1. O8Si3Sn (Cmmm): rigid-ion Morse (force field) average volume per atom 9.2 Å3/atom
2. B2 NiMn (Pm-3m): SevenNet-l3i5 (machine-learned potential) average volume per atom 12.4 Å3/atom; vs expt.: volume = 13.23 Å³/atom (diffraction)
3. Ag2AlInTe4 (C2): PBE average volume per atom 33.2 Å3/atom
4. AlInN6Sc4 (C2/m): MACE-MPA-0+D3(BJ) (machine-learned potential) average volume per atom 10.9 Å3/atom
5. MoSi6W2 (Fmmm): PBE average volume per atom 13.6 Å3/atom
6. AlGa3Sb4 (P-43m): PBE average volume per atom 30.1 Å3/atom
7. O3SZn4 (Pm-3m): PBEsol average volume per atom 11.3 Å3/atom
8. Ca2O6SiTi (P4/mmm): MACE-MPA-0+D3(BJ) (machine-learned potential) average volume per atom 10.4 Å3/atom; vs expt.: Ca2O6SiTi (Fm-3m): volume = 10.17 Å³/atom (diffraction)
9. O3-NaCoO2 (R-3m): PBEsol average volume per atom 9.3 Å3/atom
10. CuLi2Mo2O8 (P-1): PBE average volume per atom 11.4 Å3/atom
11. MoS4W (C2/m): PBE+D3(BJ) average volume per atom 17.3 Å3/atom
12. Cl3Li2N3NaSc3 (Cm): PBEsol average volume per atom 14.7 Å3/atom